At the HSE level, monoclinic Cu2HgSiSeTe3 (space group Cm) (uniaxial strain ε = -3.6% along [100]) shows a calculated minimum direct band gap of 0.882 eV, an elastic strain energy of 7.536 meV atom⁻¹ and a uniaxial normal stress (compression negative) of -2.360 GPa.
At the r2SCANh level, rhombohedral InGaN2 (space group R-3m) shows a calculated minimum direct band gap of 1.832 eV. Experimentally, In0.5Ga0.5N (alloy, wurtzite, P63mc) has a band gap of 1.75 eV (film, 295 K, optical absorption).
At the GGA-PBEsol level, tetragonal RbNaLi2Te2 (space group P4mm) shows a calculated minimum direct band gap of 1.883 eV.
According to r²SCAN, rhombohedral cadmium selenide (space group R3m) (uniaxial strain ε = -3% along [1-100]) has a calculated minimum direct band gap of 1.001 eV. Measurements on unstrained CdSe (P63mc) find a band gap of 1.74 eV (300 K).
At the r2SCAN0 level, GaAl2B2N5 (space group Imm2) shows a calculated minimum direct band gap of 5.221 eV.
At the DD-r2SCANH level, 2H-SnS2 (space group P-3m1) shows a calculated minimum direct band gap of 2.999 eV. In experiments on SnS2 (P-3m1), the smallest direct gap is 2.88 eV (CdI2 type, single crystal, forbidden direct transitions, optical absorption).
According to LDA, CdI2-type tin diselenide (uniaxial strain ε = +3% along [11-20]) has a calculated minimum direct band gap of 0.621 eV. Measurements on unstrained SnSe2 (P-3m1) find a smallest direct gap of 1.62 eV (optical measurement).
According to AM05, stannite-type CuMn2InSe4 (space group I-42m) has a calculated minimum direct band gap of 0.834 eV.
According to ωB97X, NaMgBN2 (space group I-4m2) (-0.75% uniaxial strain along [001]) has a calculated minimum direct band gap of 8.547 eV.
At the BLYP level, rhombohedral ZnAl2SiO6 (space group R3) shows a calculated minimum direct band gap of 4.389 eV.
According to r2SCAN+D3(BJ), rhombohedral Ba2MgV2O8 (space group R-3m) has a calculated minimum direct band gap of 4.215 eV.
According to HISS, tetragonal LiLa2AuO2Te2 (space group P-4m2) ((001) biaxial strain, ε = -0.75%) has a calculated minimum direct band gap of 2.534 eV, an elastic strain energy of 1.010 meV atom⁻¹ and an avg. in-plane stress (+ = tension) of -1.004 GPa.